Formula  Symmetry  Case  Theory  Remark  Result  experiment
wurtzite AlN  P63mc  +3.38% shear strain between [0001] and [11-20]  HSE  -  computed lowest direct band-gap energy E_dir 5.561 eV  unstrained AlN (2H, P63mc): band gap 6.2 eV (direct)
lead metastannate  R3̄  -  HSE  doubtful: it relaxed to a cell whose proportions differ from the given one's by over 8%  computed lowest direct band-gap energy E_dir 4.507 eV  PbSnO3 (Fd-3m): band gap 2.8 eV (powder, UV-vis diffuse reflectance)
YClBr2  C2/m  +1.5% biaxial strain in the (001) plane  HSE06+D3  -  computed lowest direct band-gap energy E_dir 5.394 eV; E(ε) − E(0) 1.628 meV/atom; mean in-plane stress σ_∥ (positive = tensile) 0.550 GPa  -
YHBrI  P6₃mc  at 2 gigapascals  evGW@r²SCAN  -  computed lowest direct band-gap energy E_dir 5.399 eV  -